C17H17N3O4 (P1): theory against experiment

Volume
- calculated, r2SCAN+rVV10: 8.72 Å³/atom
- lab: 9.09 Å³/atom (100 K, diffraction)